Si₃C (No. 44) / r2SCAN / compression modulus: 136 GPa
Ti₅CoIn₂N₂ (No. 139) / SevenNet-l3i5 (machine-learned potential) (remark: not the ground state) / compression modulus: 140 GPa
CsKTe₃ (No. 36) / PBE / compression modulus: 11 GPa
TaNbC2 (C2/m) / PBEsol / compression modulus: 332 GPa
Ga₄Sb₃As (No. 215) / PBE / compression modulus: 48 GPa
PbCdSSe (No. 160) / LDA / compression modulus: 66 GPa
ZrTiSi₂ (No. 31) / PET-MAD-S 1.6 (machine-learned potential) / compression modulus: 132 GPa
GaVC₂ (No. 156) / PET-OMAD-S (machine-learned potential) / compression modulus: 144 GPa
PdNi (No. 187) / MACE-MPA-0 (machine-learned potential) / compression modulus: 168 GPa
Ge3SiO8 (C2/m) / SevenNet-l3i5+D3(BJ) (machine-learned potential) / compression modulus: 235 GPa
Mn2SiGe (P21) / SevenNet-l3i5 (machine-learned potential) / compression modulus: 154 GPa
W₃MoGe₃Si₅ (No. 8) / PET-MAD-S 1.6 (machine-learned potential) / compression modulus: 189 GPa
L12 FeNi₃ (No. 221) / PBEsol / compression modulus: 224 GPa
In₃Al₃S₂Se₄ (No. 8) / SevenNet-l3i5+D3(BJ) (machine-learned potential) / compression modulus: 24 GPa
BiAsSb₂S₆ (No. 8) / rVV10 / compression modulus: 25 GPa
In₂Al₃P₂As₃ (No. 160) / PET-OMAD-S (machine-learned potential) / compression modulus: 67 GPa
Ta₂NbC₃ (No. 12) / PET-OMat-S (machine-learned potential) / compression modulus: 303 GPa
aluminum nitride (AlN) (No. 225) / PBE / compression modulus: 250 GPa; vs lab value: bulk modulus = 295 GPa (powder, diamond anvil cell equation of state)
Sc4Zr2TiO12 (R-3) / rigid-ion Morse (force field) / compression modulus: 221 GPa
Ge₇Si₅ (No. 8) / GFN1-xTB (tight binding) / compression modulus: 75 GPa
Sn3PtSe7S (Cm) / PET-OMat-S (machine-learned potential) / compression modulus: 31 GPa
Mo2Pt3Au3 (P4mm) / PET-MAD-S 1.6 (machine-learned potential) / compression modulus: 194 GPa
W₂MoSi₆ (No. 139) / PBEsol / compression modulus: 228 GPa
Sc₆YGaN₈ (No. 2) / SevenNet-0 (machine-learned potential) / compression modulus: 195 GPa